DFT results

Calculations on Hf2ZrO6 (space group P42/nmc) with HSE06 yield a static permittivity of 72. Calculations on MgSi2O5 (space group Pbcn) with r2SCAN yield a static permittivity of 6. Calculations on LaMg2TaO6 (space group P42/n) with r2SCAN yield a static permittivity of 27. Calculations on hafnium silicate (space group I41/amd) with r2SCAN yield a static permittivity of 12. In the lab, it shows a static permittivity of 9.71 (powder, LCR meter at 1 MHz). With r2SCAN+rVV10, we obtain for Ga4AlN5 (space group P-4m2) a static permittivity of 9. With HSE06, we obtain for double perovskite La2MgZrO6 a static permittivity of 27. Calculations on yttrium orthoaluminate (space group C2/c) with r2SCAN yield a static permittivity of 25. In the lab, YAlO3 (phase not stated) shows a static permittivity of 16 (77 K, at 10 GHz). Calculations on YSbO3 (space group P21/c) with r2SCAN yield a static permittivity of 10. Calculations on Tb2Hf2O7 (space group Ama2) with HSE06 yield a static permittivity of 21. With r2SCAN, we obtain for CaC2-type barium peroxide a static permittivity of 14. As measured, it has a static permittivity of 10.7 (C11, at 2 MHz). Calculations on Lu2ScAlO6 (space group P21/c) with HSE06 yield a static permittivity of 19. Calculations on SrAlTaO5 (space group C2/c) with HSE06 yield a static permittivity of 19.